First-principles data

[PBE0] BaCu2GeS4 [P3121]: cell volume per atom = 21.9 Å³/atom; vs measured: BaCu2GeS4 (P31): volume 21.65 Å³/atom (diffraction)
[r2SCAN+D3] HfPtSn [No. 216]: cell volume per atom = 21.0 Å³/atom; vs measured: volume 20.94 Å³/atom (diffraction)
[revPBE+D3] defect chalcopyrite mercury indium selenide: cell volume per atom = 27.9 Å³/atom; vs measured: volume 28.00 Å³/atom (diffraction)
[PBE+D3] CaI2 [P-3m1]: cell volume per atom = 39.3 Å³/atom
[B3LYP] KIO4 [I41/a]: cell volume per atom = 18.4 Å³/atom; vs measured: volume 17.49 Å³/atom (diffraction)
[optB88-vdW] cerium hexaboride [No. 221]: cell volume per atom = 10.0 Å³/atom; vs measured: volume 10.16 Å³/atom (338 K, diffraction)
[DFT-PBE] Ti2Ag [I4/mmm]: cell volume per atom = 17.4 Å³/atom
[optB88-vdW] tetragonal CsAuI3 perovskite [I4/mmm]: cell volume per atom = 41.3 Å³/atom; vs measured: volume 41.49 Å³/atom (297 K, diffraction)
[DFT (r2SCAN)] trigonal cesium bismuth bromide: cell volume per atom = 39.8 Å³/atom; vs measured: volume 38.79 Å³/atom (diffraction)
[r2SCAN+rVV10] CaC2-type barium peroxide: cell volume per atom = 16.3 Å³/atom; vs measured: volume 16.52 Å³/atom (diffraction)
[vdW-DF-cx] Gd5Si3 [No. 193]: cell volume per atom = 24.7 Å³/atom; vs measured: volume 25.19 Å³/atom (diffraction)
[AM05] niobium [No. 229]: cell volume per atom = 17.5 Å³/atom; vs measured: volume 18.07 Å³/atom (diffraction)
[revTPSS] CsSmCdSe3 [No. 63]: cell volume per atom = 32.7 Å³/atom; vs measured: volume 31.66 Å³/atom (153 K, diffraction)
[hybrid DFT (HSE06)] rutile lead dioxide: cell volume per atom = 13.9 Å³/atom; vs measured: volume 13.88 Å³/atom (diffraction)
[hybrid DFT (HSE06)] gamma-Ag2WO4 [Fd-3m]: cell volume per atom = 15.0 Å³/atom
[vdW-DF2] orthorhombic perovskite lanthanum indate: cell volume per atom = 15.3 Å³/atom; vs measured: volume 13.97 Å³/atom (295 K, diffraction)